At the DFT (LDA) level, ordered Ge0.25Si0.75 (space group P3m1, no. 156) shows a mean atomic volume of 20.3 Å3/atom.
According to PET-OMAD-S+D3(BJ) (machine-learned potential), GeHf5N8 (space group Pm, no. 6) has a ΔHf of -1.37 eV per atom.
According to PBE+U, Rb2LiVO4 (space group Cmc2_1, no. 36) has an a-axis lattice constant of 5.966 Å, a lattice parameter b of 11.98 Å and a c of 7.995 Å. When Rb2LiVO4 (Cmc21) is measured, a = 5.879, b = 11.701, c = 7.933 Å (on the paper's own axes).
According to AM05, InBSb2 (space group R3m, no. 160) has a density of electronic states g(E) within roughly 0.2 eV on either side of the Fermi level of 0.220 states/eV per atom.
According to DFT (LDA), Sc2Ge2Te5 (space group P-3m1, no. 164) has a harmonic mean of the directional hole effective masses of 0.639 m_e.
At the DFT-PBEsol level, ordered Nb0.5Ta0.5 (space group Pm-3m, no. 221) shows a bulk modulus B of 196 GPa.
According to DFT-PBEsol, CuZnO2 (space group P3m1, no. 156) (at 12 GPa) has a ρ of 6.251 g/cc, an average nearest-neighbour interatomic distance of 1.896 Å and a shortest interatomic distance involving Cu of 1.889 Å.
At the PET-MAD-S 1.6+D3(BJ) (machine-learned potential) level, wurtzite CdTe (space group P63mc) shows a wavenumber of the lowest-lying optical phonon at the Brillouin zone centre (negative if imaginary) of 28.30 cm-1.
At the AM05 level, Ti2VCu3 (space group P3m1, no. 156) (at 6 GPa) shows a mean atomic volume of 12.7 Å3/atom.
According to PET-OMAD-S (machine-learned potential), HfTiSi4 (space group Amm2) (-0.5% biaxial strain in the (010) plane) has a strain energy Es of 0.510 meV/atom and an average in-plane stress (tensile positive) of -1.096 GPa.
At the DFT-PBE level, Mn4Al11 (space group P-1, no. 2) ((100)-plane biaxial strain: +2.4%) shows a magnetization M of 0.07 Bohr magnetons per atom.
According to DFT-PBE, ordered AlP0.5As0.25Sb0.25 (space group Amm2, no. 38) has a mean atomic volume of 23.6 Å3/atom.
According to PET-OMat-S (machine-learned potential), MoWN2 (space group P-6m2) (-1% biaxial strain in the (0001) plane) has a mean atomic volume of 10.2 Å3/atom.
According to SCAN, ordered Ba0.5Sr0.5HfO3 (space group P4/mmm, no. 123) (under uniaxial strain of +1% in the [001] direction) has an electron effective mass m* of 0.48 m_e.
According to r2SCAN+D3(BJ), ordered In0.5Ga0.5S0.25Se0.75 (space group P3m1, no. 156) has a computed smallest direct gap of 0.993 eV.
According to PBE+D3(BJ), AuO2 (space group I4_1/amd, no. 141) has a mean atomic volume of 14.0 Å3/atom.
At the DFT-PBE level, Mn2Ni5P7 (space group Cmc21) shows a mean atomic volume of 12.2 Å3/atom.
According to DFT-PBEsol, Cu3Pb (space group P-6m2, no. 187) has a wavenumber of the lowest-lying optical phonon at the Brillouin zone centre (negative if imaginary) of 90.57 cm-1.
At the DFT-PBE level, BaPbTi2O6 (space group Fm-3m, no. 225) shows a ρ of 6.949 g/cc, an average nearest-neighbour interatomic distance of 2.166 Å, an a-axis lattice constant of 8.003 Å and a mean bond length between the Pb site and its 12 nearest neighbours of 2.829 Å.
According to PBE+D3, Ga3Al2N2Sb3 (space group R3m, no. 160) has a mean atomic volume of 20.7 Å3/atom.
At the PBE0 level, InTe (space group P6_3/mmc, no. 194) shows a computed Eg of 1.40 eV. Experiment gives InTe (P63/mmc) a band gap of 2.1 eV (film, 1 layer, scanning tunnelling spectroscopy).
According to revPBE, Ni2AgCu3 (space group Pm, no. 6) (remark: doubtful: it includes the strain energy of another functional's geometry) has a ΔHf of 0.14 eV per atom.
At the DFT-PBE level, FeCoPtNi (space group Pmmm) shows a mean atomic volume of 12.5 Å3/atom.
According to PET-OMat-S+D3(BJ) (machine-learned potential), ordered HgSe0.5Te0.5 (space group P-4m2, no. 115) (shear strain of +5.4% between the [110] and [001] directions) has a wavenumber of the lowest-lying optical phonon at the Brillouin zone centre (negative if imaginary) of 11.66 cm-1.
According to DFT-PBE, ZnO (space group P42/mnm) (-1% uniaxial strain along [001]) has a mean strain normal to the load axis of 0.432 %.
At the PET-MAD-S 1.6 (machine-learned potential) level, ScY6Li (space group P-6m2, no. 187) shows a wavenumber of the lowest-lying optical phonon at the Brillouin zone centre (negative if imaginary) of 16.00 cm-1.
At the DFT-PBEsol level, M'-YTaO4 (space group P2/c, no. 13) shows a mean atomic volume of 12.1 Å3/atom. Experimentally, it has a volume of 12.25 Å³/atom (diffraction).
At the DFT (r2SCAN) level, Ga4P2AsSb (space group P-42m) shows a ΔHf of -0.37 eV per atom.
According to GFN1-xTB (tight binding), ordered AlP0.5As0.5 (space group R3m, no. 160) ((0001)-plane biaxial strain: -0.5%) has a mean atomic volume of 21.3 Å3/atom.
According to PBEsol+D3, CaAl2Si2 (space group P-3m1) (+3% biaxial strain in the (0001) plane) has a mean atomic volume of 21.1 Å3/atom. When unstrained CaAl2Si2 (P-3m1) is measured, the volume is 21.11 Å³/atom (diffraction).
At the DFT-PBE level, Hf5Al2C3 (space group R-3m, no. 166) (remark: doubtful: it includes the strain energy of another functional's geometry) shows a ΔHf of -0.79 eV per atom.
At the PBE+D2 level, B6P5N (space group P31m, no. 157) shows a computed Eg of 0.90 eV.